[HSE12] VMo3 (P4/mmm): mean atomic volume = 14.7 Å^3/atom
[PBEsol] Cs₂Au₂Te₅Se (C2): mean atomic volume = 35.3 Å^3/atom
[PBEsol] ordered Zr₀.₅Ti₀.₅Au₄ (P4/m): mean atomic volume = 17.0 Å^3/atom
[rev-vdW-DF2] Ti₄PtLi (P4/mmm): mean atomic volume = 16.7 Å^3/atom
[vdW-DF2] SnCdSe₂ (P6₃mc): mean atomic volume = 35.8 Å^3/atom
[SCAN] Al5Sb3O3 (Pmm2): mean atomic volume = 22.5 Å^3/atom
[PBEsol] Föppl-structure dilithium peroxide, +0.8% (0001) biaxial strain: mean atomic volume = 8.1 Å^3/atom [measured: unstrained LiO (P63/mmc): volume = 8.47 Å³/atom (diffraction)]
[LDA] Ba₂SrAu₃O₆ (C2/m): mean atomic volume = 20.7 Å^3/atom
[LDA] HgSnF₆ (R-3): mean atomic volume = 13.7 Å^3/atom
[r2SCAN] chalcopyrite BeGeP₂: mean atomic volume = 17.5 Å^3/atom
[LDA] cubic barium lead oxide (Pm-3m): mean atomic volume = 15.6 Å^3/atom [measured: BaPbO3 (C2/m): volume = 15.47 Å³/atom (diffraction)]
[HISS] TiAgZnCd (P4mm): mean atomic volume = 17.2 Å^3/atom